Computed values

| formula | symmetry | case | method | average volume per atom [Å³/atom] | experiment |
|---|---|---|---|---|---|
| La3Ga5SnO14 | P321, #150 | ε_biax = -3% in the (0001) plane | r²SCAN | 12.9 | unstrained La3Ga5SnO14 (P321): volume 13.19 Å³/atom (diffraction) |
| SrMg2P2O8 | P-3, #147 | - | GGA-PBEsol | 14.3 | - |
| Sb3Ga2P2As3 | Cm, #8 | - | GGA-PBEsol | 25.8 | - |
| Ba2GeSe4 | P21/m, #11 | - | r²SCAN | 31.6 | volume 30.72 Å³/atom (diffraction) |
| BaSrScFeO6 | F-43m | - | GGA-PBEsol | 12.2 | - |
| ScSCl | R3m, #160 | - | r2SCAN+D3(BJ) | 28.4 | - |
| As2Se3S | Cm | - | r2SCAN+D3(BJ) | 24.2 | - |
| YbI2 (ytterbium(II) iodide) | Pnnm, #58 | - | GGA-PBEsol | 38.7 | - |